{"compound": "Mg₃SrO₄", "space_group": "Pm3̄m", "method": "PET-OMAD-S+D3(BJ) (machine-learned potential)", "V/N [Å³/atom]": 11.5}
{"compound": "In₂Au", "space_group": "Fm3̄m", "system": "-0.5% uniaxial strain parallel to [001]", "method": "DFT (PBEsol)", "V/N [Å³/atom]": 23.3, "experimental value": "unstrained In2Au (Fm-3m): volume = 22.91 Å³/atom (diffraction)"}
{"compound": "AlCuTa₂", "space_group": "P4/mmm", "method": "DFT (PBEsol)", "V/N [Å³/atom]": 15.4}
{"compound": "Al₃Pt₂", "space_group": "P3̄m1", "method": "DFT (PBE)", "V/N [Å³/atom]": 16.4}
{"compound": "RuRh", "space_group": "P-3m1", "method": "DFT (PBEsol)", "V/N [Å³/atom]": 13.4}
{"compound": "epsilon-TiH₂", "system": "2.5 GPa", "method": "DFT (PBEsol)", "V/N [Å³/atom]": 6.8, "experimental value": "TiH2 (I4/mmm) at ambient pressure: volume = 7.25 Å³/atom (diffraction)"}
{"compound": "tiemannite (HgSe)", "system": "2 GPa", "method": "DFT (PBEsol)", "V/N [Å³/atom]": 28.0, "experimental value": "HgSe (F-43m) at ambient pressure: volume = 27.98 Å³/atom (diffraction)"}
{"compound": "CSi₃", "space_group": "R3m", "method": "DFT (PBEsol)", "V/N [Å³/atom]": 14.4}